{"compound": "Sn5Se2I6", "space_group": "C2/m", "system": "on the lattice of Pb5Se2I6", "method": "r2SCAN+rVV10", "calculated minimum direct band gap [eV]": 1.575}
{"compound": "silver aluminum sulfide", "space_group": "Pna21", "observed": "AgAlS2 (P3m1): volume = 18.14 Å³/atom (diffraction)", "method": "MACE-MPA-0 (machine-learned potential)", "V/N [Å3/atom]": 21.9}
{"compound": "SnCoF6", "space_group": "I4/m", "system": "spins alternating (110) planes", "method": "hybrid DFT (HSE06)", "remark": "doubtful: the cells may differ in a second way, such as a distortion that only some of them made, so their differences needn't come from the stated change", "calculated energy gap [eV]": 3.73}
{"compound": "Mn4YBaP4", "space_group": "P4/mmm", "system": "at 3 GPa", "method": "hybrid DFT (HSE06)", "remark": "doubtful", "V/N [Å3/atom]": 18.9}
{"compound": "B4BiAsSb2", "space_group": "Amm2", "system": "+1.6% biaxial strain in the (001) plane, other dimensions held", "method": "B3PW91", "onset of the high-absorption region (α ≥ 10/μm) [eV]": 3.416, "reflectivity at 589 nm [%]": 29.80, "optical constant n at 589 nm": 3.404, "589 nm extinction coefficient": 0.039, "optical constant n at 193 nm": 2.591, "193 nm extinction coefficient": 3.460}
{"compound": "Al5GaFe6", "space_group": "Cmmm", "system": "spins alternating (001) planes", "method": "BEEF-vdW", "magnetic moment per atom [μB/atom]": 0.00}
{"compound": "fergusonite cerium niobate", "method": "DFT-PBEsol", "magnetic moment per atom [μB/atom]": 0.17}
{"compound": "Ba6Se4S", "space_group": "C2/m", "method": "DFT-PBEsol", "calculated energy gap [eV]": 0.00}
{"compound": "AlCuPtSc", "space_group": "F-43m", "method": "rVV10", "electronic DOS in a window of about ±0.2 eV centered on the Fermi energy [states/eV per atom]": 0.488, "⟨v_F⟩ [10⁵ m/s]": 5.466}
{"compound": "ZrYGe", "space_group": "P4/nmm", "method": "DFT (r2SCAN)", "calculated energy gap [eV]": 0.00}
{"compound": "Hg3Mn3S4Te2", "space_group": "P3m1", "method": "DFT (r2SCAN)", "magnetic moment per atom [μB/atom]": 1.25}
{"compound": "ordered CuIn0.5Al0.5SSe", "space_group": "P1", "system": "at 4.5 GPa", "method": "hybrid DFT (HSE06)", "calculated minimum direct band gap [eV]": 1.989, "directionally averaged hole effective mass (harmonic mean) [m₀]": 0.477}
{"compound": "RuNa3F7", "space_group": "Cm", "method": "DFT (r2SCAN)", "magnetic moment per atom [μB/atom]": 0.18}
{"compound": "In3Ga3P2Sb4", "space_group": "Cm", "method": "PET-OMat-S (machine-learned potential)", "V/N [Å3/atom]": 29.7}
{"compound": "BaAu2", "space_group": "P6/mmm", "method": "DFT-PBEsol", "Debye temperature derived from elastic moduli [K]": 143.7}
{"compound": "GaMnZrC", "space_group": "P-6m2", "method": "WC", "remark": "doubtful: it includes the strain energy of another functional's geometry", "formation energy per atom [eV atom⁻¹]": -0.40}
{"compound": "orthorhombic perovskite cadmium titanate", "space_group": "Pnma", "observed": "band gap = 2.8 eV (powder, diffuse reflectance)", "method": "evGW0@r2SCAN", "calculated minimum direct band gap [eV]": 3.845}
{"compound": "ordered CuGa0.5Al0.5TeSe", "space_group": "C2", "method": "mBEEF", "directionally averaged hole effective mass (harmonic mean) [m₀]": 0.267}
{"compound": "SnGe2SSe2", "space_group": "Imm2", "method": "MACE-MPA-0 (machine-learned potential)", "remark": "without LO-TO splitting", "top zone-centre optical mode [cm^-1]": 209}
{"compound": "Ni2Mn", "space_group": "Cm", "method": "DFT-PBEsol", "formation energy per atom [eV atom⁻¹]": -0.08}
{"compound": "face-centered cubic argon", "system": "at 3 GPa", "method": "DFT (LDA)", "remark": "doubtful: the pseudopotential, basis or grid may have caused an error", "V/N [Å3/atom]": 24.0}
{"compound": "NiBaGe3", "space_group": "I4mm", "method": "SOGGA11", "electronic DOS in a window of about ±0.2 eV centered on the Fermi energy [states/eV per atom]": 0.410}
{"compound": "V2Al2BaO8", "space_group": "P-3", "method": "SevenNet-l3i5 (machine-learned potential)", "remark": "without LO-TO splitting", "top zone-centre optical mode [cm^-1]": 860}
{"compound": "Ti2Pd4Ni2B", "space_group": "I4/mmm", "method": "MACE-MPA-0 (machine-learned potential)", "remark": "doubtful: the cell is unstable against strain in DFT", "Hill-averaged shear modulus G_H [GPa]": 36.68, "E_VRH [GPa]": 102.3, "single-crystal elastic constant C11 [GPa]": 230.7, "single-crystal elastic constant C12 [GPa]": 170.7, "single-crystal elastic constant C13 [GPa]": 110.2, "single-crystal elastic constant C33 [GPa]": 220.0}
{"compound": "Nb3MnSi2Sn2", "space_group": "P-6m2", "method": "DFT-PBEsol", "electronic DOS in a window of about ±0.4 eV centered on the Fermi energy [states/eV per atom]": 0.506, "spin polarization near the Fermi level [%]": -8.79, "highest spin magnetic moment among all atomic sites [Bohr magnetons]": 1.763}
{"compound": "AgNaKRbF6", "space_group": "F-43m", "system": "on the lattice of RbKNaCuF6", "method": "SOGGA", "electronic DOS in a window of about ±0.2 eV centered on the Fermi energy [states/eV per atom]": 0.872}
{"compound": "BNH2", "space_group": "P43212", "system": "at 2 GPa", "observed": "BNH2 (P43212) at ambient pressure: volume = 10.14 Å³/atom (diffraction)", "method": "HSE06+D3(BJ)", "V/N [Å3/atom]": 8.1}
{"compound": "Zr3NiO", "space_group": "Cmcm", "system": "-1% biaxial strain in the (001) plane", "method": "PET-MAD-S 1.6 (machine-learned potential)", "ΔE vs. the undeformed cell [meV/atom]": 2.675, "average in-plane normal stress (+ tensile, − compressive) [GPa]": -2.685}
{"compound": "Ba3CaS4", "space_group": "P4/mmm", "method": "DFT (r2SCAN)", "K_0 [GPa]": 47}
{"compound": "Lu2TeS", "space_group": "R3m", "method": "hybrid DFT (HSE06)", "lowest optical-branch frequency at the BZ center (negative for an imaginary mode) [cm^-1]": 100.1}
{"compound": "Ni5Os4", "space_group": "I4/mmm", "method": "PET-OMat-S (machine-learned potential)", "remark": "without LO-TO splitting", "top zone-centre optical mode [cm^-1]": 255}
{"compound": "CuPd5", "space_group": "Cmmm", "system": "-0.75% biaxial strain in the (001) plane", "method": "DFT (r2SCAN)", "V/N [Å3/atom]": 14.4}